Crystal & Symmetry & System & expt. & Functional & Remark & Result \\
\hline
La2Zn2In3 & P21/m & neutral In vacancy (6-fold site), 28-atom cell, from the pure elements & - & HSE06 & doubtful: it includes the strain energy of another functional's geometry & E$_{f}$ 2.0 eV \\
Pt$_{3}$In & C2/m, monoclinic & neutral Pt vacancy (site 3 of 3), 32-atom cell, Pt-rich & - & PET-OMat-S (machine-learned potential) & - & E$_{f}$ 0.8 eV \\
Co$_{2}$AuCu$_{3}$Sn$_{6}$ & P312, trigonal & - & - & PBEsol & - & bulk elastic modulus 108 GPa \\
SnGe & P$\bar{4}$m2, tetragonal & Sb replacing Ge (next to 2 Ge and 2 Sn), 1 in 16 & - & BEEF-vdW & - & ΔE$_{sub}$ 0.1 eV \\
Hg$_{2}$STe & I$\bar{4}$2d, tetragonal & - & - & PBEsol & - & mean atomic volume 30 Å^3/atom \\
YBiO$_{3}$ & R$\bar{3}$, rhombohedral & (0001) facet, 9.8 Å film & YBiO3 (defective fluorite-type cubic, Fm-3m): smallest direct gap = 3.6 eV (film, spectroscopic ellipsometry and optical transmission) & MS1 & - & calculated electronic band gap 2.9 eV \\
Y$_{3}$MnAl$_{3}$Ge$_{2}$ & P$\bar{6}$2m, hexagonal & (10$\bar{1}$0) facet, 11.9 Å film & - & HSE06 & not the ground state & total magnetic moment per atom 0.4 μB per atom \\
MoAl$_{5}$ & P6$_{3}$22, hexagonal & Mg replacing Al (site 3 of 3), 1 in 40 & - & r2SCAN & - & length of lattice vector a 4.878 Å; c 8.863 Å; mean dopant–neighbour distance over the 12 closest atoms 2.802 Å; relative change in volume per atom 0.520 % \\